{"formula": "MnP-type nickel monosilicide", "case": "-1.2% axial strain in the [001] direction", "xc": "DFT (PBE)", "volume [Å³ per atom]": 12.2, "experiment": "unstrained NiSi (Pnma): volume 12.15 Å³/atom (diffraction)"}
{"formula": "ordered W₀.₅Mo₀.₅As₀.₅P₀.₅", "sg": "Pmm2", "case": "+4.5% axial strain in the [010] direction", "xc": "DFT (PBE)", "lattice constant a [Å]": 3.233, "lattice constant b [Å]": 13.78, "lattice constant c [Å]": 5.611, "density [g/cm³]": 10.25, "mean distance to the nearest neighbour [Å]": 2.516, "shortest distance from W to its first shell of neighbours [Å]": 2.470}
{"formula": "Ta2WMo2", "sg": "Fmmm", "case": "-0.8% uniaxial strain along [001]", "xc": "PET-OMAD-S (machine-learned potential)", "energy relative to the unstrained cell [meV/atom]": 0.613, "uniaxial stress, positive in tension [GPa]": -1.550}
{"formula": "ordered Ca₀.₅Sr₀.₅TiO₃", "sg": "Fm3̄m", "xc": "DFT (LDA)", "volume [Å³ per atom]": 11.3}
{"formula": "Ni₄AgZn₅", "sg": "P4/mmm", "xc": "DFT (PBE)", "volume [Å³ per atom]": 12.9}
{"formula": "CuScSi₂O₆", "sg": "C2/c", "xc": "hybrid DFT (HSE06)", "computed band gap [eV]": 4.39}
{"formula": "ordered Ge₀.₅Si₀.₅O₂", "sg": "C222₁", "case": "+1% equibiaxial strain in (010)", "xc": "DFT (r2SCAN)", "volume [Å³ per atom]": 14.6}
{"formula": "Sn₅CdO₆", "sg": "Pm", "xc": "r²SCAN+D3(BJ)", "density [g/cm³]": 6.515, "mean distance to the nearest neighbour [Å]": 2.159, "lattice constant a [Å]": 6.025, "lattice constant b [Å]": 3.830, "lattice constant c [Å]": 8.918, "β of the conventional cell [°]": 96.69}
{"formula": "VCo₂NiSi₂", "sg": "Pmn2₁", "xc": "DFT (PBE)", "volume [Å³ per atom]": 11.7}
{"formula": "Cd₂ZnS₂Se", "sg": "I4̄m2", "xc": "DFT (PBEsol)", "remark": "without LO-TO splitting", "highest zone-center phonon [cm⁻¹]": 294}
{"formula": "La₄MgOS₆", "sg": "P6₃mc", "case": "+3% axial strain in the [0001] direction", "xc": "DFT (r2SCAN)", "hole mass (harmonic mean over directions) [m_e]": 0.818}
{"formula": "Zr₂AsN₂", "sg": "I4/mmm", "case": "2 GPa", "xc": "DFT (PBEsol)", "density of states within about 0.2 eV of the Fermi level [states/eV per atom]": 0.325}
{"formula": "ordered In₀.₅Ga₀.₅AlO₃", "sg": "R3", "case": "-1.2% axial strain in the [0001] direction", "xc": "DFT (PBEsol)", "lattice constant a [Å]": 5.034, "lattice constant c [Å]": 13.18, "density [g/cm³]": 5.762, "mean distance to the nearest neighbour [Å]": 1.908, "shortest distance from In to its first shell of neighbours [Å]": 2.070, "longest distance from In to its first shell of neighbours [Å]": 2.291}
{"formula": "InGaO₃", "sg": "R3̄", "xc": "DFT (LDA)", "computed band gap [eV]": 1.30, "experiment": "InGaO3 (β-Ga2O3 type, C2/m): band gap 3.3 eV (approximate)"}
{"formula": "CsPbBr₂I", "sg": "P4/mmm", "case": "+0.8% axial strain in the [110] direction", "xc": "DFT (PBEsol)", "energy relative to the unstrained cell [meV/atom]": 0.135, "uniaxial stress, positive in tension [GPa]": 0.138}
{"formula": "LiCrSSe", "sg": "R3m", "xc": "PET-OMat-S (machine-learned potential)", "formation energy [eV per atom]": -0.91}
{"formula": "TiS2", "sg": "P-3m1", "case": "+2.4% biaxial strain in the (0001) plane", "xc": "r²SCAN+rVV10", "volume [Å³ per atom]": 19.9, "experiment": "unstrained TiS2 (P-3m1): volume 19.14 Å³/atom (diffraction)"}
{"formula": "ZrSi₂O₆", "sg": "C222", "xc": "DFT (PBE)", "computed band gap [eV]": 5.10}
{"formula": "γ-trisilicon tetranitride", "sg": "Fd3̄m", "xc": "PBE+D3", "computed smallest direct gap [eV]": 3.303, "experiment": "band gap 4.8 eV (c (cubic))"}
{"formula": "PtCo3Ge2Si2", "sg": "Pm", "case": "+1% uniaxial strain along [001]", "xc": "DFT (PBEsol)", "density of states within about 0.2 eV of the Fermi level [states/eV per atom]": 0.391, "energy relative to the unstrained cell [meV/atom]": 0.653, "uniaxial stress, positive in tension [GPa]": 1.858}
{"formula": "NaMgBO₃", "sg": "C2/c", "xc": "DFT (PBEsol)", "computed smallest direct gap [eV]": 3.695}
{"formula": "Co₂NiSi₆", "sg": "P3̄m1", "xc": "optB88-vdW", "volume [Å³ per atom]": 13.0}
{"formula": "ordered Hf₀.₅Ti₀.₅Si₂", "sg": "Amm2", "case": "+0.75% axial strain in the [100] direction", "xc": "DFT (PBEsol)", "lattice constant a [Å]": 3.630, "lattice constant b [Å]": 3.581, "lattice constant c [Å]": 13.89, "density [g/cm³]": 6.230, "mean distance to the nearest neighbour [Å]": 2.531, "shortest distance from Si to its first shell of neighbours [Å]": 2.412}
{"formula": "CoCu₅Sn₆", "sg": "P3̄m1", "xc": "DFT (PBE)", "formation energy [eV per atom]": -0.02}
{"formula": "open-framework elemental silicon (Si24)", "sg": "Cmcm", "case": "-1.5% equibiaxial strain in (001)", "xc": "spline MEAM (force field)", "energy relative to the unstrained cell [meV/atom]": 7.052, "mean in-plane stress, positive in tension [GPa]": -3.511}
{"formula": "Ca₃TaO₄", "sg": "Pm3̄m", "xc": "DFT (PBEsol)", "computed band gap [eV]": 0.00}
{"formula": "NaAg₄Sb₂", "sg": "R3̄m", "case": "+1.5% axial strain in the [11̄00] direction", "xc": "rev-vdW-DF2", "density of states within about 0.2 eV of the Fermi level [states/eV per atom]": 0.310, "energy relative to the unstrained cell [meV/atom]": 0.581, "uniaxial stress, positive in tension [GPa]": 0.519}
{"formula": "Ba₂GaSbO₆", "sg": "P4/mmm", "xc": "DFT (PBEsol)", "lowest optical phonon at the zone centre (negative if imaginary) [cm⁻¹]": 101.1}
{"formula": "GaAlB3N5", "sg": "R3m", "case": "-1.5% biaxial strain in the (11-20) plane", "xc": "DFT (PBEsol)", "hole mass (harmonic mean over directions) [m_e]": 0.985, "energy relative to the unstrained cell [meV/atom]": 7.513, "mean in-plane stress, positive in tension [GPa]": -10.21}
{"formula": "chromium diantimonide", "sg": "Pnn2", "case": "-3.6% axial strain in the [010] direction", "xc": "revTPSS", "density of states within about 0.4 eV of the Fermi level [states/eV per atom]": 0.310, "largest spin moment on one atom [μB]": 2.548, "experiment": "unstrained CrSb2 (orthorhombic marcasite, Pnnm): ordered moment 1.9 μB (for Cr, neutron diffraction)"}
{"formula": "ordered Sn₀.₅Si₀.₅O₂", "sg": "F4̄3m", "case": "cell parameters taken from TiSiO₄", "xc": "r²SCAN+D3(BJ)-ATM", "computed smallest direct gap [eV]": 4.498}
{"formula": "CdSnO₂", "sg": "P4/nmm", "case": "2 GPa", "xc": "optB88-vdW", "hole mass (harmonic mean over directions) [m_e]": 0.874}